K2CdPbO4 in P2/m
functional: r²SCAN
unit-cell parameter a: 5.890 Å
length of lattice vector b: 3.425 Å
lattice parameter c: 6.406 Å

tetragonal magnesium germanium arsenide (MgGeAs2) in I-42d, tetragonal, substitutional palladium impurity at the germanium site (Pd_Ge), 1 out of 8
functional: r²SCAN
unit-cell parameter a: 5.984 Å
lattice parameter c: 11.00 Å
avg. dopant–NN distance (4 neighbors): 2.424 Å
relative change in volume per atom: -0.215 %

rhombohedral Mo2CoNiSi2 in R3m, rhombohedral
functional: r²SCAN
unit-cell parameter a: 3.871 Å
lattice parameter c: 19.54 Å
D_calc: 7.183 g/cc
mean nearest-neighbour distance: 2.370 Å
shortest interatomic distance d_min: 2.329 Å

trigonal RbAlBiH in P3m1, trigonal
functional: HSE06
unit-cell parameter a: 4.516 Å
lattice parameter c: 6.420 Å
D_calc: 4.723 g/cc
mean nearest-neighbour distance: 2.217 Å
mean nearest-neighbor distance dNN(Al): 1.652 Å

trigonal ordered Ga0.5Al0.5As0.625Sb0.375 in P3m1, trigonal, substitutional zinc impurity at the gallium site (Zn_Ga) (site 2 of 4), 1 out of 12
functional: r²SCAN
unit-cell parameter a: 4.114 Å
lattice parameter c: 27.40 Å
avg. dopant–NN distance (4 neighbors): 2.490 Å
relative change in volume per atom: -0.374 %

orthorhombic Tl2PdFBr3 in Amm2, orthorhombic, substitutional sulfur impurity at the bromine site (S_Br) (site 1 of 2), 1 out of 12
functional: r2SCAN+rVV10
unit-cell parameter a: 4.017 Å
length of lattice vector b: 8.723 Å
lattice parameter c: 10.96 Å
d_avg (doped site to nearest atom): 2.192 Å
relative change in volume per atom: -2.372 %

trigonal MgBe2N2 in P-3m1, trigonal
functional: r²SCAN
unit-cell parameter a: 2.939 Å
lattice parameter c: 5.060 Å
experiment: a = 2.955, c = 5.088 Å (diffraction)

AlBiO4 in Cmmm
functional: r²SCAN
unit-cell parameter a: 6.465 Å
length of lattice vector b: 6.554 Å
lattice parameter c: 3.160 Å

tetragonal MnFe2Al in I4/mmm, tetragonal, substitutional ruthenium impurity at the iron site (Ru_Fe), 1 out of 16
functional: PBEsol
unit-cell parameter a: 3.976 Å
lattice parameter c: 5.613 Å
avg. dopant–NN distance (8 neighbors): 2.475 Å
relative change in volume per atom: 1.250 %

stannite silver zinc tin sulfide, substitutional phosphorus impurity at the tin site (P_Sn), 1 out of 4
functional: r²SCAN
unit-cell parameter a: 5.448 Å
lattice parameter c: 12.11 Å
avg. dopant–NN distance (4 neighbors): 2.194 Å
relative change in volume per atom: -2.027 %

orthorhombic La2OSe2 in Cmc21, orthorhombic
functional: HSE06
unit-cell parameter a: 4.143 Å
length of lattice vector b: 16.62 Å
lattice parameter c: 7.454 Å
D_calc: 5.846 g/cc
mean nearest-neighbour distance: 2.604 Å
shortest interatomic distance d_min: 2.311 Å

monoclinic NaH2S2O4 in C2, monoclinic, substitutional phosphorus impurity at the sulfur site (P_S) (3-fold site), 1 out of 8
functional: r²SCAN
unit-cell parameter a: 14.87 Å
length of lattice vector b: 6.256 Å
lattice parameter c: 5.470 Å
avg. dopant–NN distance (3 neighbors): 1.496 Å
relative change in volume per atom: 2.187 %

tetragonal Sr3Ir4Ga4 in I-42m, tetragonal
functional: r²SCAN
unit-cell parameter a: 7.750 Å
lattice parameter c: 7.752 Å

tetragonal NbRh in P4/mmm, tetragonal, substitutional tungsten impurity at the niobium site (W_Nb), 6.25% W substitution
functional: r²SCAN
unit-cell parameter a: 2.846 Å
lattice parameter c: 3.849 Å
avg. dopant–NN distance (12 neighbors): 2.762 Å
relative change in volume per atom: -0.337 %

orthorhombic Ti2V2Cu in Fmmm, orthorhombic
functional: r²SCAN
unit-cell parameter a: 4.304 Å
length of lattice vector b: 4.308 Å
lattice parameter c: 15.47 Å
D_calc: 6.045 g/cc
mean nearest-neighbour distance: 2.623 Å
avg. distance from Cu to its 8 NNs: 2.680 Å

chalcopyrite silver aluminium selenide, substitutional lithium impurity at the aluminum site (Li_Al), 1 out of 8
functional: r²SCAN
unit-cell parameter a: 5.951 Å
lattice parameter c: 11.11 Å
avg. dopant–NN distance (4 neighbors): 2.484 Å
relative change in volume per atom: 0.108 %

cubic TaMnCoGa in F-43m, cubic, substitutional ruthenium impurity at the cobalt site (Ru_Co), 1 out of 8
functional: r²SCAN
unit-cell parameter a: 5.921 Å
avg. dopant–NN distance (8 neighbors): 2.591 Å
relative change in volume per atom: 1.194 %

rhombohedral MoAl5 in R-3c, rhombohedral, substitutional vanadium impurity at the molybdenum site, 1 out of 8
functional: r²SCAN
unit-cell parameter a: 4.900 Å
lattice parameter c: 26.19 Å
avg. dopant–NN distance (12 neighbors): 2.754 Å
relative change in volume per atom: -0.197 %

trigonal Sr3Ga3Ge2TaO14 in P321, trigonal, substitutional tin impurity at the gallium site (Sn_Ga), 1 out of 6
functional: r²SCAN
unit-cell parameter a: 8.396 Å
lattice parameter c: 5.217 Å
avg. dopant–NN distance (4 neighbors): 2.057 Å
relative change in volume per atom: 1.993 %

Ba5RhAu2 in Pbam
functional: r²SCAN
unit-cell parameter a: 9.235 Å
length of lattice vector b: 13.66 Å
lattice parameter c: 4.727 Å
D_calc: 6.590 g/cc
mean nearest-neighbour distance: 3.154 Å
shortest interatomic distance d_min: 3.004 Å

tetragonal CeCr2CSi2 in P4/mmm, tetragonal
functional: PBEsol
unit-cell parameter a: 3.941 Å
lattice parameter c: 5.210 Å
experiment: a = 4.019, c = 5.29 Å (polycrystal, powder XRD)

hexagonal palladium monotelluride, substitutional hafnium impurity at the palladium site (Hf_Pd), 1 out of 16
functional: r²SCAN
unit-cell parameter a: 4.208 Å
lattice parameter c: 5.768 Å
avg. dopant–NN distance (8 neighbors): 2.892 Å
relative change in volume per atom: 1.788 %

triclinic K2N2F in P-1, triclinic, substitutional carbon impurity at the nitrogen site (C_N), 1 out of 14
functional: r²SCAN
unit-cell parameter a: 3.825 Å
length of lattice vector b: 3.979 Å
lattice parameter c: 7.254 Å
d_avg (doped site to nearest atom): 1.171 Å
relative change in volume per atom: 1.647 %

orthorhombic ordered Ge0.0625Si0.9375 in Amm2, orthorhombic
functional: r²SCAN
unit-cell parameter a: 3.857 Å
length of lattice vector b: 7.711 Å
lattice parameter c: 21.80 Å

tetragonal Mg4YPt2 in P42/mnm, tetragonal, substitutional silver impurity at the magnesium site (Ag_Mg), 1 out of 32
functional: r²SCAN
unit-cell parameter a: 7.940 Å
lattice parameter c: 4.437 Å
avg. dopant–NN distance (9 neighbors): 2.871 Å
relative change in volume per atom: -0.356 %

orthorhombic ordered Hf0.25Zr0.75Bi in Pmmn, orthorhombic
functional: PBEsol
unit-cell parameter a: 5.567 Å
length of lattice vector b: 11.12 Å
lattice parameter c: 6.329 Å

niobium gallium carbide MAX phase, substitutional lead impurity at the niobium site (Pb_Nb), 1 out of 16
functional: r²SCAN
unit-cell parameter a: 3.148 Å
lattice parameter c: 13.80 Å
avg. dopant–NN distance (3 neighbors): 2.694 Å
relative change in volume per atom: 2.493 %

tetragonal Fe5Ga2Si in I4/mmm, tetragonal
functional: PBEsol
unit-cell parameter a: 3.933 Å
lattice parameter c: 11.29 Å

Ti2GaN in P63/mmc, W substituting for Ti, 1 in 16
functional: r²SCAN
unit-cell parameter a: 2.990 Å
lattice parameter c: 13.29 Å
avg. dopant–NN distance (3 neighbors): 2.136 Å
relative change in volume per atom: -0.293 %

cubic molybdenum dioxide (MoO2) in Fm-3m, cubic
functional: HSE06
unit-cell parameter a: 4.896 Å
D_calc: 7.242 g/cc
mean nearest-neighbour distance: 2.120 Å
shortest interatomic distance d_min: 2.120 Å
experiment: MoO2 (distorted rutile, P21/c): density 6.47 g/cm³

stannite copper zinc silicon sulfide in I-42m, tetragonal, substitutional indium impurity at the zinc site (In_Zn), 1 out of 4
functional: r²SCAN
unit-cell parameter a: 5.330 Å
lattice parameter c: 10.36 Å
avg. dopant–NN distance (4 neighbors): 2.598 Å
relative change in volume per atom: 2.768 %

triclinic Pb7STe6 in P-1, triclinic
functional: r²SCAN
unit-cell parameter a: 4.566 Å
length of lattice vector b: 7.903 Å
lattice parameter c: 13.68 Å